Crystal & Space group & Case & Method & Remark & Result & expt. \\
\hline
AgCNS & Pnnm & +1.5% biaxial strain in the (001) plane & HSE06 & - & computed smallest direct gap 3.381 eV; strain-induced change in total energy 0.524 meV per atom; mean in-plane stress σ$_∥$ (positive = tensile) 0.233 GPa & - \\
Sc$_4$C$_2$SSe & P-6m2, no. 187 & - & HSE12 & doubtful & computed smallest direct gap 1.591 eV & - \\
Zn$_3$SSe$_2$ & P3m1, no. 156 & - & HSE06 & - & computed smallest direct gap 2.478 eV & - \\
K$_2$HfCl$_2$Br$_4$ & C2/m, no. 12 & - & LDA & - & computed smallest direct gap 3.074 eV & - \\
PtSnSeS2 & C2/m & -1.5% biaxial strain in the (010) plane & HSE06 & - & computed smallest direct gap 2.018 eV & - \\
CsRbK$_2$MgAs$_2$ & R3m, no. 160 & - & HSE06 & - & computed smallest direct gap 1.077 eV; directionally averaged hole effective mass (harmonic mean) 1.608 m_0 & - \\
Cs$_2$MgH$_4$ & I4/mmm, no. 139 & -0.8% [100] uniaxial strain & GLLB-SC & - & computed smallest direct gap 6.590 eV & - \\
Al$_2$BPAs$_2$ & P3m1, no. 156 & at 12 GPa & revM11 & - & computed smallest direct gap 5.948 eV & - \\
Ba$_2$Sr$_2$As$_2$O & I4/mmm, no. 139 & cell parameters taken from Ba$_2$Ca$_2$As$_2$O & TASK & - & computed smallest direct gap 1.359 eV & - \\
AgPb$_2$Br$_5$ & C2/c, no. 15 & at 1.5 GPa & HSE06 & - & computed smallest direct gap 3.017 eV & - \\
ordered InSb$_{0.75}$P$_{0.25}$ & Cm, no. 8 & +2% [001] uniaxial strain & HISS & - & computed smallest direct gap 0.274 eV; strain-induced change in total energy 3.376 meV per atom; uniaxial stress σ (positive in tension) 1.625 GPa & - \\
CaBiO$_3$ & R3, no. 146 & - & HSE06 & - & computed smallest direct gap 3.267 eV & - \\
Ag$_2$TiCl$_6$ & R-3, no. 148 & cell parameters taken from Ag$_2$ZrCl$_6$ & DSH & - & computed smallest direct gap 4.141 eV & - \\
K2SnH6 & Fm-3m & - & HSE06 & - & computed smallest direct gap 2.659 eV & - \\
MgZn$_2$O$_3$ & I-4m2, no. 119 & at 2 GPa & DD-RSH-CAM & - & computed smallest direct gap 4.749 eV & MgZn2O3 (alloy, P63mc): band gap 3.99 eV (film, optical transmission) \\
ordered Ga$_{0.625}$In$_{0.375}$Sb & P3m1, no. 156 & - & r2SCANh & - & computed smallest direct gap 0.303 eV & - \\
GeSi$_5$ & Imm2, no. 44 & - & HSE03 & - & computed smallest direct gap 1.466 eV & - \\
Sn$_2$Ge$_2$SSe$_3$ & Pm, no. 6 & (001) plane strained biaxially by +2% & HSE06 & - & computed smallest direct gap 1.565 eV & - \\
LiSrIrH$_6$ & F-43m, no. 216 & - & HSE12 & - & computed smallest direct gap 5.205 eV & - \\
rock-salt magnesium selenide & Fm-3m, no. 225 & -1% [111] uniaxial strain & PBEsol & - & computed smallest direct gap 2.474 eV & unstrained MgSe (zinc blende, F-43m): band gap 4.05 eV (300 K) \\
ScAuSe2 & R-3m & - & vdW-DF2 & - & computed smallest direct gap 1.193 eV & - \\
Ca$_2$Y$_4$SO$_7$ & R3m, no. 160 & - & DSH & - & computed smallest direct gap 6.033 eV & - \\
Cs$_4$AuCuAs$_2$ & C2/m, no. 12 & at 6 GPa & DD-r2SCANH & - & computed smallest direct gap 1.664 eV & - \\
GeSi3C3Sn & Cm & +0.5% biaxial strain in the (010) plane & HSE06 & - & computed smallest direct gap 0.770 eV & - \\